DFT results

Calculations on a neutral Ge vacancy in La5Ge2Te (Fmmm) (32-atom cell) with BEEF-vdW yield a density of states N(E) averaged over approximately EF ± 0.4 eV of 1.235 states/eV per atom.
Calculations on Pt₇SnSb₂ (I4/mmm, No. 139) with DFT (PBEsol) yield a heat of formation of -0.31 eV atom⁻¹.
Calculations on a neutral cobalt-on-titanium antisite (site 2 of 3) in ScTi₅Co₆ (Immm, No. 71) (24 atoms/cell) with DFT (PBEsol) yield a density of states N(E) averaged over approximately EF ± 0.4 eV of 0.918 states/eV per atom, a total magnetic moment per cell of 0.000 Bohr magnetons and a largest single-site spin moment (m_max) of 0.000 Bohr magnetons.
With DFT (PBEsol), we obtain for the (11-20) surface of CsPbTlCl6 (P312) (3.6 Å film) an EA of 4.35 eV.
With DFT (PBEsol), we obtain for the (001) surface plane of β-PtO₂ (Pnnm, No. 58) (4.7 Å slab) a γ_surf of 2.54 J m-2.
With DFT (PBEsol), we obtain for substitutional lead on the niobium site (12-fold site) in Nb₅Te₄ (I4/m, No. 87) (1 out of 15) a substitutional energy of 2.68 eV.
Measurements on bulk LaRu2P2 (I4/mmm) find a band gap of 0 eV (a metal, no gap). With vdW-DF-cx, we obtain for the (101) surface plane of LaRu₂P₂ (I4/mmm, No. 139) (7.5 Å slab) a calculated bandgap energy of 0.00 eV.
In experiments on VCl3 (R-3), the band gap is 2.08 eV (film, 1 layer, 4.3 K, scanning tunnelling spectroscopy). With HSE06+D3, we obtain for VCl₃ (P3̄1m, No. 162) a calculated bandgap energy of 2.53 eV.
Calculations on AgC₄N₃ (Ima2, No. 46) with HISS (remark: doubtful) yield an electron effective mass of 2.82 m0.
Calculations on HfRu₂In (P4/mmm, No. 123) with DFT (PBEsol) yield a density of states N(E) averaged over approximately EF ± 0.4 eV of 0.689 states/eV per atom.
With r2SCAN+SOC, we obtain for the (010) surface plane of V₃Mo (Cmcm, No. 63) (16.8 Å slab) a γ_surf of 2.76 J m-2.
With hybrid DFT (HSE06), we obtain for the (110) surface plane of Hf₂CN (P4/nmm, No. 129) (11.4 Å slab) a WF of 2.65 eV.
With DFT (r2SCAN), we obtain for the (112̄0) surface plane of YNi₂Cu (R3̄m, No. 166) (4.0 Å slab) a density of states N(E) averaged over approximately EF ± 0.2 eV of 0.686 states/eV per atom.
Calculations on V₂Fe₄Ni₃Pt₃ (I4/mmm, No. 139) with SevenNet-0 (machine-learned potential) yield a heat of formation of -0.21 eV atom⁻¹.
Calculations on the (112̄0) surface plane of Ti₂Mo₃ (R3̄m, No. 166) (11.0 Å slab) with hybrid DFT (HSE06) yield a density of states N(E) averaged over approximately EF ± 0.2 eV of 0.737 states/eV per atom.
Calculations on a neutral vacant cesium site in CsAgF₃ (Cmmm, No. 65) (30 atoms/cell) with hybrid DFT (HSE06) yield a density of states N(E) averaged over approximately EF ± 0.4 eV of 0.192 states/eV per atom.